Simulation summary

Task: estimate the PET-OMat-S (machine-learned potential) result for ordered Na₀.₅Li₀.₅Se (P3m1).
Answer: E_f -0.84 eV/atom

Task: estimate the vdW-DF result for the (010) surface of Ga4AlAs5 (Cm) (4.1 Å film) (remark: doubtful: it includes the strain energy of another functional's geometry).
Answer: E_surf 0.51 J m⁻²

Task: estimate the DFT (PBE) result for the (11-20) facet of PtSeTe (P3m1) (t_film = 3.9 Å).
Answer: VBM depth below vacuum 4.16 eV

Q: What does DFT-LDA give for a (100) thin film of FeCoNi (t_film ≈ 12 Å, surface ∥ parent {0001}_hex)?
A: The magnetization M is 1.20 μ_B/atom.

Q: What does HSE06@PBE give for a freestanding sheet of β-MgCl₂ (2-layer stack)?
A: The calculated direct band gap is 7.306 eV.
Experiment gives bulk MgCl2 (R-3m) a band gap of 7.5 eV (estimated from Cl K X-ray emission and absorption spectra).

Task: estimate the DFT (PBEsol) result for a (100) thin film of PdNi (≈13-Å-thick layer, film plane {111} in the underlying cubic frame, outermost Pd exchanged for Pt).
Answer: work function Φ 5.51 eV

Task: estimate the DFT (PBEsol) result for VSn₂S₂Se₄ (C2/m) (remark: doubtful: it includes the strain energy of another functional's geometry).
Answer: E_f -0.48 eV/atom

Task: estimate the rev-vdW-DF2 result for SnPt₂S₂Se₄ (C2).
Answer: calculated E_g 0.50 eV

Q: What does DFT (PBE) give for the (1 0 0) facet of tetragonal GeO₂ (t_film = 6.7 Å)?
A: The VBM depth below vacuum is 8.44 eV.

Task: estimate the WC result for P-site S in a sheet of AgBiPCl (biaxial strain ε_∥ = +1%, S doping level 11.1%) (remark: doubtful).
Answer: work function Φ 3.69 eV

Q: What does DFT-LDA give for In-site Ge in a sheet of InS (Ge doping level: 12.5%) (remark: doubtful)?
A: The work function Φ is 4.76 eV.

Q: What does DFT (PBEsol) give for CaRuO₃ (Pnma)?
A: The density of states within about 0.4 eV of the Fermi energy is 0.672 states/eV per atom, the spin polarization near the Fermi level is -11.95 % and the max. atomic spin moment m_s is 0.632 μB.

Task: estimate the SevenNet-0 (machine-learned potential) result for a neutral Sn vacancy (site 2 of 2) in PdAuSn8 (C2) (30-atom cell, from the pure elements).
Answer: formation energy 0.36 eV

Q: What does HSEsol give for the (11-20) facet of GaAlNP (R3m) (t_film = 7.1 Å)?
A: The calculated E_g is 1.76 eV.

Task: estimate the DFT (PBE) result for the (0 0 1) facet of TiN (t_film = 10.5 Å) (remark: doubtful: it includes the strain energy of another functional's geometry).
Answer: E_surf 1.15 J m⁻²

Task: estimate the DFT (PBE) result for a neutral Ta vacancy (site 2 of 2) in LuYTa₂O₈ (P2) (relative to the pure elements, supercell of 24 atoms).
Answer: formation energy 15.01 eV

Q: What does DFT (PBE) give for Nb-site Zr in NbNiSi (F-43m) (1 in every 8 substituted)?
A: The ΔE_sub is -1.40 eV.

Task: estimate the MACE-MPA-0 (machine-learned potential) result for Ge₂NCl (Pmn2₁) (remark: doubtful: it includes the strain energy of another functional's geometry).
Answer: E_f -0.16 eV/atom

Task: estimate the DFT (PBE) result for a (001) thin film of In (thickness of about 12 Å, with substitution of the outermost In by Sc) (remark: doubtful).
Answer: density of states within about 0.2 eV of the Fermi energy 1.156 states/eV per atom

Task: estimate the optB88-vdW result for YSc₃InN₅ (Imm2).
Answer: calculated direct band gap 0.734 eV

Task: estimate the DFT-LDA result for In₄Al₂N₄AsP (Cm).
Answer: mixing enthalpy with respect to Cm In₂AlN₂P and Cm In₂AlN₂As 2.202 meV per atom

Task: estimate the PET-OMat-S (machine-learned potential) result for ordered Al₀.₇₅Ga₀.₂₅P₀.₂₅As₀.₅Sb₀.₂₅ (Cm).
Answer: compression modulus 62 GPa

Task: estimate the GLLB-SC result for ordered MoS₀.₅Se₁.₅ (P2/m).
Answer: calculated direct band gap 1.636 eV

Task: estimate the DFT (PBEsol) result for the (11-20) facet of GaAl₂P₃ (P3m1) (t_film = 7.7 Å).
Answer: VBM depth below vacuum 5.65 eV